Simulation summary

Q: What does PET-OMat-S (machine-learned potential) give for VW₃C₂N₂ (R3̄m)?
A: The polycrystalline shear modulus in the Voigt-Reuss-Hill approximation is 120.1 GPa, the Hill-averaged Young's modulus is 319.1 GPa, the elastic stiffness constant C11 is 484.6 GPa, the elastic stiffness constant C12 is 217.7 GPa, the elastic stiffness constant C13 is 252.7 GPa and the elastic stiffness constant C33 is 387.2 GPa.

Q: What does r2SCAN+D3(BJ) give for Pt₂TiS₃Se₃ (Cm)?
A: The minimum optical phonon frequency ω_min at the Γ point (imaginary modes negative) is 42.86 cm⁻¹.

Q: What does M06-2X give for Tl₃Sr₂BaS₃Cl₃ (Cm) ((001) plane strained biaxially by -1%)?
A: The calculated electronic band gap is 5.45 eV.

Task: estimate the GAM result for Rh₉TiHf₂ (P3̄m1).
Answer: electronic DOS in a window of about ±0.4 eV centered on the Fermi energy 1.020 states/eV per atom

Q: What does HSE06 give for AuCuDy₂ (Fm3̄m)?
A: The calculated electronic band gap is 0.00 eV.

Q: What does PBEsol give for OsNbLiGe (F4̄3m)?
A: The minimum optical phonon frequency ω_min at the Γ point (imaginary modes negative) is 186.8 cm⁻¹.

Q: What does PET-MAD-S 1.6+D3(BJ) (machine-learned potential) give for ordered Ga₀.₅Al₀.₅N (P4̄m2) (10 GPa)?
A: The volume per atom is 10.3 Å3/atom.

Task: estimate the HSEsol result for Be₂BaP₂ (P3̄m1).
Answer: calculated electronic band gap 0.54 eV

Task: estimate the LAK result for ZnMg₃NaPAs₂ (Pmm2) (remark: doubtful: it includes the strain energy of another functional's geometry).
Answer: heat of formation -0.55 eV/atom

Q: What does r2SCAN give for Zr₄N₂AsSb (P6̄m2)?
A: The crystal density is 7.348 g/cc, the mean distance to the closest neighbouring atom is 2.454 Å, the cell length a is 3.470 Å, the c-axis length is 12.78 Å and the mean distance between the zirconium site and the 3 closest atoms is 2.324 Å.

Q: What does PET-OMat-S (machine-learned potential) give for Ga₂CuPSe₂ (I4̄m2)?
A: The volume per atom is 22.0 Å3/atom.

Task: estimate the r2SCAN result for AgHSe (Aem2) (remark: doubtful: it includes the strain energy of another functional's geometry).
Answer: heat of formation -0.06 eV/atom

Q: What does PBEsol give for TlCaSbBr₆ (P312)?
A: The θ_D from the mean sound velocity is 109.7 K.

Q: What does PBEsol give for In₃Ta₂HfTi₆ (Cmmm)?
A: The heat of formation is -0.14 eV/atom.

Task: estimate the GW (G0W0@r2SCAN) result for NiAs-type magnesium telluride ((0001) plane strained biaxially by +1.5%).
Answer: calculated E_g (direct) 2.902 eV
In experiments on unstrained MgTe (F-43m), the band gap is 3.6 eV.

Q: What does AM05 give for In₅AlNi₂Co₄ (I4/mmm) (remark: doubtful: it includes the strain energy of another functional's geometry)?
A: The Co₂NiAl₃–Co₂NiIn₃ mixing energy (P4/mmm endmembers as reference) is 22.22 meV/atom.